First-principles data

Ta3Nb3Ge2 (R32)
functional: DFT-PBEsol
a-axis lattice constant: 7.227 Å
cell parameter along the c axis: 8.852 Å
volumetric mass density: 12.03 g/cm3
mean NN distance: 2.629 Å
d_min(Nb–first shell): 2.555 Å
longest Nb–neighbour distance in the first coordination sphere: 3.141 Å

indium(III) oxide (C2/m, monoclinic)
functional: DFT-PBE
remark: without LO-TO splitting
ω_max(Γ): 612 cm⁻¹
expt.: In2O3 (cubic bixbyite, Ia-3): highest zone-centre phonon 628 cm⁻¹ (powder, 300 K, Raman scattering)

Fe₇Co (Im3̄m, cubic)
functional: DFT-PBEsol
atomic volume: 10.9 Å³/atom

YNi₄Al (P6̄m2, hexagonal), ε_biax = +2% in the (101̄0) plane
functional: DFT-PBE
electronic DOS in a window of about ±0.2 eV centered on the Fermi energy: 0.731 states/eV per atom
elastic strain energy: 8.157 meV per atom
avg. in-plane stress (+ = tension): 4.479 GPa

wurtzite cuprous chloride (P6₃mc, hexagonal)
functional: DFT-PBE
elastic stiffness coefficient c33: 76.83 GPa
elastic stiffness coefficient c44: 9.43 GPa
Poisson's ratio (Voigt–Reuss–Hill average): 0.399
polycrystalline longitudinal elastic wave velocity vl: 3.918 km s⁻¹
aggregate shear-wave velocity VS: 1.608 km s⁻¹
Debye temperature derived from elastic moduli: 199.2 K
expt.: CuCl (F-43m): Debye temperature 179 K; CuCl (zincblende, F-43m): Poisson's ratio 0.396 (Hill average from single-crystal stiffnesses, ultrasonic pulse), longitudinal speed of sound 3.512 km/s (Hill average from single-crystal stiffnesses, ultrasonic pulse), transverse speed of sound 1.456 km/s (Hill average from single-crystal stiffnesses, ultrasonic pulse)

MoW₃ (Fm3̄m, cubic), ε_biax = -1% in the (001) plane
functional: DFT-PBEsol
elastic strain energy: 6.536 meV per atom
avg. in-plane stress (+ = tension): -6.170 GPa

zirconium mononitride (P6₃/mmc, hexagonal)
functional: PET-MAD-S 1.6 (machine-learned potential)
atomic volume: 12.0 Å³/atom
expt.: ZrN (Fm-3m): volume 11.99 Å³/atom (diffraction)

MgZnO2 (R-3m), -1.5% biaxial strain in the (0001) plane, other dimensions held
functional: DFT (LDA)
elastic strain energy: 6.372 meV per atom
avg. in-plane stress (+ = tension): -7.404 GPa

B₃NP₂ (Imm2, orthorhombic), ε_biax = +1% in the (100) plane
functional: DFT-PBEsol
a-axis lattice constant: 2.984 Å
b: 9.102 Å
cell parameter along the c axis: 4.277 Å
volumetric mass density: 3.098 g/cm3
mean NN distance: 1.723 Å
d_min(N–first shell): 1.585 Å

Ta₃AlC₂ MAX phase
functional: r2SCAN+rVV10
electronic DOS in a window of about ±0.4 eV centered on the Fermi energy: 0.171 states/eV per atom

NbW (I4₁/amd, tetragonal)
functional: DFT-PBE
a-axis lattice constant: 6.468 Å
cell parameter along the c axis: 6.474 Å
volumetric mass density: 13.57 g/cm3
mean NN distance: 2.802 Å
d_min(Nb–first shell): 2.802 Å
longest Nb–neighbour distance in the first coordination sphere: 2.802 Å

CdZnTe₂ (P3m1, trigonal)
functional: PET-OMat-S (machine-learned potential)
elastic stiffness coefficient c44: 14.56 GPa
Poisson's ratio (Voigt–Reuss–Hill average): 0.307
polycrystalline longitudinal elastic wave velocity vl: 3.295 km s⁻¹
aggregate shear-wave velocity VS: 1.740 km s⁻¹
Debye temperature derived from elastic moduli: 180.8 K

GaAl2N2As (P3m1)
functional: DFT-PBE
bulk modulus B: 106 GPa

PdTeSe (P2₁/c, monoclinic), uniaxial strain ∥ [001]: +1.6%
functional: DFT-PBEsol
remark: doubtful: this method may have relaxed the cell to another structure than the given one
atomic volume: 22.2 Å³/atom

ScIn₂BN₄ (P3m1, trigonal)
functional: DFT-r2SCAN
hole effective mass mh* harmonically averaged over directions: 0.459 m0

Ta4MoS10, sheet, +3.2% biaxial strain in its plane
functional: DFT-PBE
workfunction: 5.97 eV

fcc ruthenium metal
functional: DFT-PBE
electronic DOS in a window of about ±0.4 eV centered on the Fermi energy: 1.118 states/eV per atom
maximum zone-centre phonon frequency ω_max of the modelled cell: 141.2 cm⁻¹

NbCoPb (F-43m), +1.5% biaxial strain in the (110) plane
functional: PET-OMAD-S (machine-learned potential)
remark: without LO-TO splitting
ω_max(Γ): 235 cm⁻¹

yttrium orthoferrite (R3c, rhombohedral)
functional: DFT-PBE
a-axis lattice constant: 5.455 Å
cell parameter along the c axis: 13.91 Å
volumetric mass density: 5.358 g/cm3
mean NN distance: 2.013 Å
expt.: YFeO3 (perovskite, Pnma): density 5.667 g/cm³ (from unit-cell volume)

Be₃CS (P3m1, trigonal)
functional: PET-MAD-S 1.6+D3(BJ) (machine-learned potential)
remark: doubtful: it relaxed to a cell whose proportions differ from the given one's by over 8%
GH: 52.17 GPa
Young's modulus (Voigt–Reuss–Hill average): 128.5 GPa
elastic stiffness coefficient c11: 256.1 GPa
elastic stiffness coefficient c12: 102.0 GPa
elastic stiffness coefficient c13: -9.20 GPa
elastic stiffness coefficient c33: 126.9 GPa

MnFe₃ (P2/m, monoclinic)
functional: MEAM (force field)
bulk modulus B: 160 GPa

C40 VSi2 (P6222)
functional: DFT (LDA)
calculated bandgap: 0.00 eV
expt.: band gap 0 eV (a metal, no gap)

realgar (arsenic monosulfide) (P2₁/c, monoclinic), +1.8% [010]/[001] shear strain
functional: DFT (LDA)
hole effective mass mh* harmonically averaged over directions: 1.163 m0

Y₃Ni₁₃B₂ (P6/mmm, hexagonal)
functional: DFT-PBEsol
a-axis lattice constant: 4.875 Å
cell parameter along the c axis: 10.78 Å
volumetric mass density: 7.866 g/cm3
mean NN distance: 2.302 Å
d_min(Y–first shell): 2.815 Å
longest Y–neighbour distance in the first coordination sphere: 3.209 Å
expt.: a = 4.959, c = 10.919 Å (233 K, neutron powder diffraction)